Calculated properties

formula  symmetry  system  measured  method  atomic volume [Å³/atom]
La3Bi6SbAs2  C2/m  -  -  DFT (LDA)  27.7
CaC2-type BaO2  -  ε_[110] = -1.5%, uniaxial  unstrained BaO2 (I4/mmm): volume = 16.52 Å³/atom (diffraction)  DFT-PBEsol  15.9
Y2AgAu3In2  P-4m2  -  -  PET-MAD-S 1.6 (machine-learned potential)  21.1
Ca4PBiBr2  P2/m  -  -  MS-B86bl  31.7